Compound  Functional  Remark  Result  measured
zircon-type HoPO4  revPBE+D3  the highest of several in any direction  long-wavelength LO phonon frequency ωLO 1155 cm^-1  -
antifluorite Li2O  LDA  -  single-crystal elastic constant C33 230 GPa; single-crystal elastic constant C44 67.7 GPa; single-crystal elastic constant C66 67.7 GPa  C44 = 59 GPa (300 K, inelastic neutron scattering)